Calculated properties

(010)-oriented SnNi2Ce2 surface (space group Immm), 5.8 Å film by DFT-r2SCAN (remark: doubtful) => work function Φ 4.0 eV
Pb2CaSrTe4 (space group P2/m), neutral tellurium-site vacancy (VTe) (next to 1 Ca, 3 Pb and 2 Sr), 32-atom cell by AM05 => calculated widest band gap in the vicinity of the Fermi level 0.910 eV, calculated ε(lowest unoccupied) − ε(highest occupied) 0.910 eV
HfTiTe4 (space group P-3m1), I substituting for Te (site 2 of 4), 1 in 24 by r2SCAN+D3(BJ) => unit-cell edge length a 3.883 Å, c-axis length 26.72 Å, ⟨d⟩ from the doped site to its 3 NNs 2.930 Å, volumetric strain based on volume per atom 1.575 %
(001)-oriented CoGe surface (space group Pnma), 12.1 Å film by DFT (LDA) => calculated energy gap 0.0 eV; vs experiment: bulk CoGe (P213): band gap 0 eV (metallic, no gap)
(010)-oriented Bi2PdCs2 surface (space group Cmcm), 15.1 Å film by DFT-r2SCAN => calculated Eg (direct) 1.038 eV
Ga2AlNAs2 (space group Cm), (010) surface, 3.7 Å film by DFT-r2SCAN => average distance from each atom to its closest neighbor 2.022 Å, film thickness t from the outermost nuclear positions 2.890 Å, minimum interatomic distance 1.810 Å
InNbHfC (space group P-3m1), neutral interstitial niobium (Nb_i), 32-atom cell by r2SCAN+SOC => electronic DOS in a window of about ±0.4 eV centered on the Fermi energy 0.395 states/eV per atom
Mo2GaC (space group R3m), (11-20) surface, 6.0 Å film by DFT-r2SCAN => average distance from each atom to its closest neighbor 2.183 Å, film thickness t from the outermost nuclear positions 4.791 Å, minimum interatomic distance 1.977 Å